DFT results

Within GGA-PBE, AlAs (+2.4% axial strain in the [001] direction) is found to have a harmonic average of the effective mass of holes over crystal directions of 0.225 mₑ, a strain energy of 3.100 meV/atom and a uniaxial tensile stress (negative in compression) of 1.823 GPa.

Within GGA-PBEsol, In3PAs2 in Cmc21 is found to have a θ_D from the mean sound velocity of 249.5 K.

Within GGA-PBE, fluorite CaF2 (remark: without LO-TO splitting) is found to have a maximum zone-center phonon frequency (no LO-TO splitting) of 309 cm-1. In experiments on it, the highest zone-centre phonon is 323 cm⁻¹ (fluorite, single crystal, 300 K, Raman spectroscopy).

ZnCr2Se4 in Fd-3m was studied in SevenNet-l3i5 (machine-learned potential), where its volume per atom equals 21.3 Å³/atom.

Within AM05, MoCo in Pm-3m (cell parameters taken from WMo) (remark: doubtful) is found to have a Fermi-surface average of v_F of 2.796 10⁵ m/s.

ordered Sn0.5Si0.25Ge0.25Te2 in Pmmm was studied in HSE, where its theoretical band-gap energy equals 0.00 eV.

Within GLLB-SC, HgPbSe2 in P3m1 is found to have a theoretical lowest direct bandgap of 1.232 eV.

Within PET-MAD-S 1.6 (machine-learned potential), Pb2SnLa in P4/mmm is found to have a bulk modulus of 42 GPa.

HfAl2SrO6 in Imm2 was studied in PBE+U (remark: doubtful), where its harmonic average of the effective mass of holes over crystal directions equals 1.216 mₑ.

ZnGeCSe in I212121 was studied in GGA-PBEsol, where its lattice constant a equals 4.911 Å, its b-axis lattice constant equals 5.096 Å, its c-axis lattice parameter equals 10.60 Å, its ρ_calc equals 5.736 g/cm^3, its mean distance to the closest neighbouring atom equals 2.097 Å and its min. Ge–1NN distance equals 1.952 Å.

GeHf3O8 in C2 (+3.38% shear, axes [001] and [010]) was studied in DFT-LDA, where its theoretical band-gap energy equals 4.45 eV.

ordered Mg0.5Zn0.5S0.5Se0.5 in Pmm2 was studied in GGA-PBE (remark: without LO-TO splitting), where its maximum zone-center phonon frequency (no LO-TO splitting) equals 331 cm-1.

BeZnSeTe in Pmm2 was studied in GW (G0W0 from PBE), where its theoretical lowest direct bandgap equals 2.311 eV.

ordered Mg0.5Cd0.5Te in I-42d was studied in GGA-PBEsol, where its static dielectric constant equals 9.5.

ordered Mg0.5Zn0.5SnO3 in R3 ((0001) biaxial strain, ε_∥ = +2%, ε_⊥ = 0) was studied in rigid-ion Morse (force field), where its strain energy equals 10.82 meV/atom and its avg. in-plane stress (+ = tension) equals 7.264 GPa.

Within MACE-MPA-0 (machine-learned potential), RuBiO3 in R3c (biaxially strained by +2% in the (0001) plane) is found to have a strain energy of 6.777 meV/atom and an avg. in-plane stress (+ = tension) of 4.260 GPa.

Within MACE-MPA-0 (machine-learned potential), Ni2MnCoFe4 in P4/mmm (remark: without LO-TO splitting) is found to have a maximum zone-center phonon frequency (no LO-TO splitting) of 254 cm-1.

Within GGA-PBE, tetragonal ZnF2 (remark: without LO-TO splitting) is found to have a maximum zone-center phonon frequency (no LO-TO splitting) of 483 cm-1. Experimentally, it has a highest zone-centre phonon of 522 cm⁻¹ (rutile, B2g Raman).

CoFeP in Pnma was studied in MS2, where its DOS within ~0.4 eV of E_F equals 0.294 states/eV per atom, its spin polarization around the Fermi energy equals -0.51 % and its maximum site-projected spin moment equals 1.735 Bohr magnetons.

ZnCaO2 in P-4m2 (biaxially strained by -0.75% in the (001) plane) was studied in RPBE+D3+U, where its theoretical band-gap energy equals 1.84 eV.

Within r2SCAN+D3(BJ), CdRb2F2Cl2 in P4/mmm (cell parameters taken from K2CdF2Cl2) is found to have a mean distance to the closest neighbouring atom of 2.552 Å and a Rb-site bond length averaged over the 8 nearest neighbours of 3.100 Å.

NiAs-type CrSb in P63/mmc was studied in GGA-PBE, where its DOS within ~0.2 eV of E_F equals 0.558 states/eV per atom, its Fermi-surface average of v_F equals 4.661 10⁵ m/s, its spin polarization around the Fermi energy equals 30.69 % and its maximum site-projected spin moment equals 2.657 Bohr magnetons. As measured, it has an ordered moment of 2.8 μB (NiAs type, for Cr, neutron diffraction).

Nb2O5 in Cmmm was studied in HSE06@PBE, where its theoretical lowest direct bandgap equals 4.045 eV. In the lab, Nb2O5 (orthorhombic, Pbam) shows a band gap of 3.5 eV.

NbZrN2 in I41/amd was studied in optB88-vdW, where its theoretical band-gap energy equals 0.00 eV.

Within r²SCAN, ordered MgS0.75Te0.25 in Pm (+2.25% axial strain in the [010] direction) is found to have a m_e* of 0.26 mₑ.

Cd6S3Se2Te in P3m1 was studied in GGA-PBE, where its volume per atom equals 29.0 Å³/atom.

MnK6O4 in P63mc was studied in r²SCAN, where its magnetic moment per atom equals 0.00 μB per atom.

SOD-MgO was studied in DFT-LDA (remark: doubtful: it includes the strain energy of another functional's geometry), where its E − E_rocksalt equals 236.9 meV/atom.

Within PET-MAD-S 1.6 (machine-learned potential), ordered Ta0.5Nb0.5C in P4/mmm is found to have a volume per atom of 11.2 Å³/atom.

TiTaC in Imma (+1.5% biaxial strain in the (001) plane) was studied in GGA-PBEsol (remark: doubtful: the average over energy may be far from the value at the Fermi level itself, and can even change the other way), where its DOS within ~0.4 eV of E_F equals 0.614 states/eV per atom.

Re2GaCsO6 in P4/mmm (+1.12% shear, axes [100] and [001]) was studied in RPBE, where its DOS within ~0.2 eV of E_F equals 0.559 states/eV per atom, its spin polarization around the Fermi energy equals -20.67 % and its maximum site-projected spin moment equals 0.131 Bohr magnetons.

PbCsI2Br perovskite in P4/mmm was studied in GGA-PBEsol, where its m_e* equals 0.15 mₑ.